When B8BaCaNb2 in No. 71 is calculated with GGA-PBEsol, the volume is 11.0 A^3/atom.
We ran optB88-vdW on CNTaTi3 in No. 8 and found that its density of electronic states g(E) within roughly 0.2 eV on either side of the Fermi level is 0.755 states/eV per atom.
We ran HSE06+BSE on Li2O in No. 225 (+2.25% shear strain between [001] and [110]) and found that its Eb^exc of the direct-exciton ground state is 0.966 eV, its optical gap (lowest bright exciton) is 6.179 eV and its refractive index at λ = 589 nm from the Bethe–Salpeter equation is 1.824. When unstrained Li2O (Fm-3m) is measured, the refractive index is 1.64 (at 590 nm).
We ran M08-SO on ordered In0.5Al0.5P in No. 156 (-2.25% uniaxial strain along [0001], other dimensions held) and found that its calculated energy band gap is 4.04 eV. Measurements on In0.5Al0.5P (alloy, F-43m) find a smallest direct gap of 2.61 eV (film, 6e+17 carriers per cm³, p-type cladding layer in laser structure, photoreflectance).
We ran GGA-PBEsol on CuLiSb2Sr2 in No. 187 and found that its second-order elastic constant C33 is 58.54 GPa, its second-order elastic constant C44 is 32.56 GPa, its Poisson's ratio (Voigt–Reuss–Hill average) is 0.200, its polycrystalline longitudinal sound velocity is 4.144 km/s, its speed of sound (shear waves, polycrystal) is 2.538 km/s and its elastic-constant Debye temperature TD is 281.4 K.
When zinc-blende CdS (+1% uniaxial strain along [001]) is calculated with r2SCAN50, the calculated smallest direct gap is 4.571 eV. When unstrained CdS (sphalerite, F-43m) is measured, the band gap is 2.42 eV (298 K).
When FeInLa2O6 in No. 148 is calculated with r²SCAN (remark: not the ground state), the largest single-site spin moment (m_max) is 4.052 μ_B.
When B2CoMo2 in No. 71 (+1% biaxial strain in the (001) plane) is calculated with r²SCAN, the unit-cell parameter a is 3.186 Å, the b-axis length is 4.583 Å, the cell parameter along the c axis is 7.032 Å, the D_calc is 8.810 g/cm3, the average nearest-neighbour interatomic distance is 2.103 Å and the minimum distance from B to its nearest neighbors is 1.885 Å. Experiment gives B2CoMo2 (Immm) a = 3.166, b = 4.568, c = 7.091 Å (powder XRD, on the paper's own axes).
When Ga3AlP2Sb2 in Cmm2 is calculated with r2SCAN+rVV10, the enthalpy of formation is -0.30 eV atom⁻¹.
When Al3GaP2AsSb in Pmm2 is calculated with GFN1-xTB (tight binding), the volume is 22.6 A^3/atom.
When In3Ga3Sb2P4 in Cm (-0.8% biaxial strain in the (001) plane) is calculated with CHGNet 0.3.0+D3(BJ) (machine-learned potential), the volume is 24.6 A^3/atom.
We ran r²SCAN on CGaV2 MAX phase (+3% biaxial strain in the (0001) plane) (remark: without LO-TO splitting) and found that its highest-frequency Γ mode without LO–TO splitting is 665 cm-1.